{"compound": "cubic AgZr₃", "space_group": "Pm3̄m, cubic", "system": "-1.5% biaxial strain parallel to (001), zero out-of-plane strain", "method": "r2SCAN meta-GGA", "remark": "without LO-TO splitting", "ω_max(Γ) [cm^-1]": 200}
{"compound": "tetragonal NaO₄I", "space_group": "I4₁/a, tetragonal", "method": "PW91", "remark": "without LO-TO splitting", "ω_max(Γ) [cm^-1]": 720, "measured": "highest zone-centre phonon 847.3 cm⁻¹ (powder, 293 K, Raman)"}